Calculations on an isolated sheet of 3R-GaSe (1 layer) with rVV10 yield a valence band maximum below the vacuum level of 5.93 eV. When GaSe (P-6m2) is measured, the ionisation energy is 5.4 eV (ultraviolet photoemission in ultrahigh vacuum).

With HSE06@PBE, we obtain for an isolated sheet of monoclinic InNbP₂Br₂ (space group Pm) (1 layer) a valence band maximum below the vacuum level of 5.99 eV.

With HSEsol, we obtain for rock-salt LiCl(001) surface (space group Fm3̄m) (10.1 Å film) a valence band maximum below the vacuum level of 8.07 eV.

Calculations on the (010) surface of In2GaSb3 (space group Imm2) (20.3 Å film) with DFT (r2SCAN) yield a valence band maximum below the vacuum level of 4.62 eV.

Calculations on a (11-20) film of KBiS2 (about 10 Å thick, with Ag for the outermost K) with DFT (LDA) yield a valence band maximum below the vacuum level of 5.54 eV.

With DFT-PBE, we obtain for trigonal PtSeTe(112̄0) surface (space group P3m1) (3.9 Å film) a valence band maximum below the vacuum level of 4.69 eV.

Calculations on the (110) surface of zinc-blende GaAs (space group F-43m) (16.3 Å film) with WC yield a valence band maximum below the vacuum level of 4.84 eV. Measurements on the (110) surface of GaAs (F-43m) find an ionisation energy of 5.5 eV (zinc blende, single crystal, (110) face, cleaved in UHV).

With HSE06@PBE, we obtain for an isolated sheet of monoclinic ordered Sn₀.₂₅Ge₀.₇₅S₀.₅Se₀.₅ (space group Pm) (2 layers) (remark: doubtful) a valence band maximum below the vacuum level of 5.15 eV.

With MS2, we obtain for a (100)-oriented slab of rubidium gold sulfide (RbAuS) (about 10 Å thick) a valence band maximum below the vacuum level of 4.31 eV.

Calculations on a (001) slab of galena (PbS) (space group Fm3̄m) (11.8 Å film) with DFT (r2SCAN) yield a valence band maximum below the vacuum level of 4.64 eV. In the lab, PbS (Fm-3m) shows an ionisation energy of 5 eV (photoemission threshold).

With DFT-PBEsol, we obtain for orthorhombic Ca₃NAs(001) surface (6.7 Å film) a valence band maximum below the vacuum level of 2.19 eV.

With LAK, we obtain for monoclinic ordered Sn₀.₅Si₀.₅O₂(010) surface (space group Pc) (16.0 Å film) a valence band maximum below the vacuum level of 8.74 eV.

With PW91, we obtain for the (11-20) surface of MgZnTe2 (space group P3m1) (8.9 Å film) a valence band maximum below the vacuum level of 5.67 eV.

Calculations on an isolated sheet of rhombohedral BiSbSe₂Te (space group R3m) (1 layer) with r²SCAN+rVV10 yield a valence band maximum below the vacuum level of 5.79 eV.

Calculations on an isolated sheet of monoclinic ordered W₀.₅Mo₀.₅Te₂ (space group Cm) (2 layers) with DFT (LDA) (remark: doubtful) yield a valence band maximum below the vacuum level of 5.09 eV.

With HSEsol, we obtain for the (010) surface of brookite TiO2 (space group Pbca) (9.3 Å film) a valence band maximum below the vacuum level of 9.03 eV. Measurements on TiO2 (anatase, I41/amd) find an ionisation energy of 7.3 eV (valence band maximum relative to vacuum).